Mg₃SSe₂ (Immm), under 10 GPa pressure by GLLB-SC → theoretical smallest direct gap 4.360 eV
MgZnO2 (I41/amd), -2.25% biaxial strain in the (001) plane, other dimensions held by hybrid DFT (HSE06) → theoretical smallest direct gap 5.188 eV [expt.: MgZnO2 (alloy, P63mc): band gap 4.5 eV (film)]
Hg₃BeTe₄ (I-42m) by hybrid DFT (HSE06) → theoretical smallest direct gap 0.814 eV
K₃F₂Br (Immm), +3% [100] uniaxial strain by DD-r2SCANH → theoretical smallest direct gap 8.428 eV
CdCu₂SiS₂Se₂ (Fmm2), under 1 GPa pressure by DSH → theoretical smallest direct gap 2.406 eV
TaSe₂H (R3m) by r2SCAN+rVV10 → theoretical smallest direct gap 2.274 eV
SnPb₃SeTe₃ (P4/mmm), +3% (001) biaxial strain, out-of-plane dimension fixed by HISS+SOC → theoretical smallest direct gap 0.312 eV, strain-induced change in total energy 21.77 meV/atom, mean in-plane stress σ∥ (positive = tensile) 3.247 GPa
TeS₂ (R-3m), (0001) biaxial strain, ε = -2% by vdW-DF3-opt2 → theoretical smallest direct gap 0.521 eV
AlAgTe₂ (I-42d) by TASK → theoretical smallest direct gap 2.565 eV [expt.: band gap 2.3 eV]
LiScO₂ (P6₃/mmc) by PBEsol+U → theoretical smallest direct gap 3.775 eV
orthorhombic HgO, (001) biaxial strain, ε = +1% by HISS → theoretical smallest direct gap 3.722 eV
SbNS2Cl6 (Immm), at 2 GPa by HSE06+D3 → theoretical smallest direct gap 2.655 eV